With PBEsol, we obtain for MoN2Ti (P-3m1) a Fermi velocity averaged over the Fermi surface of 3.598 10⁵ m/s. Calculations on Al2GaIn2N8Y3 (Cm) with PBEsol yield a static k value of 47.5. Calculations on CdZnSeS (R3m) with PBEsol yield a calculated Eg of 0.56 eV. Experimentally, Cd0.5Zn0.5S0.5Se0.5 (wurtzite, P63mc) has a band gap of 2.45 eV (film, 300 K, optical transmission). With r2SCAN, we obtain for β-BaP2Zn2 (remark: doubtful: the average over energy may be far from the value at the Fermi level itself, and can even change the other way) a DOS near EF (about ±0.4 eV) of 0.042 states/eV per atom. With PET-OMat-S (machine-learned potential), we obtain for the point defect Sn_Sb in AsIn4P2Sb (P1) (1 in 4) a ΔE_sub of 0.71 eV. Calculations on a (010) slab of TiSi (titanium monosilicide) (Cmmm) (8.3 Å film) with PBEsol yield a WF of 3.64 eV. Calculations on a FeHSe2(100) slab (Pnma) (6.0 Å film) with PBEsol (remark: doubtful) yield a WF of 4.95 eV. Calculations on the point defect Sb_Si (next to 1 Co and 3 Ni) in CoNi3Si8 (Pmmm) (1 in 16) with LDA (remark: doubtful: it includes the strain energy of another functional's geometry) yield a ΔE_sub of 2.28 eV. With PBE, we obtain for ZrGeO4 (zirconium germanate) (I-4m2) a volume per atom of 12.7 A^3/atom. In the lab, ZrGeO4 (I41/a) shows a volume of 10.41 Å³/atom (diffraction). Calculations on the neutral point defect Vac_S in CdS2Zn (P-4m2) (32-atom cell, from the pure elements) with PBE+D3(BJ) (remark: doubtful: it includes the strain energy of another functional's geometry) yield a defect formation energy of 2.91 eV. With r2SCAN+D4, we obtain for demicheleite-(I) (BiSI) (Pnma) a calculated maximum gap around the Fermi energy of 2.105 eV and a calculated energy of the lowest unoccupied state relative to the highest occupied state of 2.105 eV. Experiment gives it an optical gap of 1.56 eV (light polarised E parallel to c). Calculations on a two-dimensional (2D) nanosheet of S5Se3Sn4 with PBE0@PBE (remark: doubtful) yield an ionisation energy of 7.15 eV.